Computed values

PBEsol gives VSe in P63/mmc (+0.8% uniaxial strain along [1-100]) (remark: not the ground state) a magnetic moment per atom of 1.0 μB per atom.
PBEsol+DMFT predicts that Sr2Mn4Si3Ge in Amm2 (at 6 GPa) has a maximum PM-phase persistent d-shell moment of 1.902 μ_B and a largest instantaneous d-electron local moment of 2.591 μ_B.
r2SCAN gives ordered CdGe0.5Si0.5N2 in I-42m, no. 121 an orientationally averaged effective hole mass (harmonic average) of 1.446 m_e.
GAM gives CrNiF6 in R-3 (-1% biaxial strain in the (0001) plane) a volume of 12 Å³ per atom.
PET-MAD-S 1.6 (machine-learned potential) gives W3GaC2 in P6_3/mmc, no. 194 ((0001) biaxial strain, ε = -0.8%) a strain energy per atom of 1.056 meV per atom and a ⟨σ∥⟩ (tension positive) of -1.606 GPa.
HSE06 gives K4Au2PBi in Amm2, no. 38 (uniaxial strain ∥ [100]: +1%) a calculated bandgap of 1.5 eV.
r2SCAN predicts that Na2CoSnSe4 in I-4, no. 82 has a magnetic moment per atom of 0.0 μB per atom.
TPSS gives tetragonal TiIr a volume of 15 Å³ per atom. In the lab, it shows a volume of 14.74 Å³/atom (diffraction).